Computed values

Experimentally, InAs (F-43m) has a volume of 27.79 Å³/atom (diffraction). When rock-salt InAs (Fm-3m) is calculated with r2SCAN, the atomic volume is 23 Å³/atom.
As measured, BaSb2O6 (P-31m) has a volume of 15.59 Å³/atom (294 K, diffraction). We ran PBEsol on BaSb2O6 (P-31m) and found that its atomic volume is 16 Å³/atom.
When Sr3HfSn2O9 (strontium hafnium tin oxide) (P4/mmm, no. 123) is calculated with MACE-MPA-0 (machine-learned potential), the atomic volume is 14 Å³/atom.
When TaMoC2 (tantalum molybdenum carbide) (R-3m, no. 166) (+1.2% biaxial strain in the (10-10) plane) is calculated with PET-OMat-S (machine-learned potential), the atomic volume is 11 Å³/atom.
We ran PET-MAD-S 1.6 (machine-learned potential) on Sc2Cl3Br3 (Pm) and found that its atomic volume is 31 Å³/atom.
When ordered Cd0.8Hg0.2Te (Cm, no. 8) is calculated with PBEsol, the atomic volume is 34 Å³/atom.
We ran PBEsol on WReO6 (P4cc) (at 2.5 GPa) and found that its atomic volume is 13 Å³/atom.
We ran PET-OMAD-S (machine-learned potential) on Fe2P-type GePt2 (P-62m, no. 189) (+2.25% uniaxial strain along [1-100]) and found that its atomic volume is 15 Å³/atom.